First-principles data

formula, method, cell volume per atom [Å3/atom], observed
cation-ordered rock-salt trilithium niobate, r2SCAN, 9.2, "volume 9.30 Å³/atom (295 K, diffraction)"